Computed values

formula & symmetry & observed & method & equilibrium volume predicted by a machine-learned interatomic potential [A^3/atom] & formation energy ΔE$_{f}$ with structures relaxed and evaluated by a machine-learned interatomic potential [eV/atom] & MLIP energy above competing phases (MLIP-relaxed structures) [meV atom⁻¹] \\
\hline
AuVO$_{4}$ & C2/c & - & the learned potential PET-OMATPES, at its own relaxed structure and not DFT's & 15.37 & -1.420 & 18 \\
Ni$_{3}$AlAs$_{2}$ & P6$_{3}$/mmc & - & the learned potential PET-OMATPES, at its own relaxed structure and not DFT's & 13.86 & -0.338 & 92 \\
orthorhombic trizirconium tetranitride & - & Zr3N4 (I-43d): volume = 10.94 Å³/atom (diffraction) & the learned potential PET-MAD, at its own relaxed structure and not DFT's & 11.85 & -1.760 & 64 \\
LaAsS$_{3}$ & Cc & - & the learned potential PET-MAD, at its own relaxed structure and not DFT's & 23.52 & -1.328 & 38 \\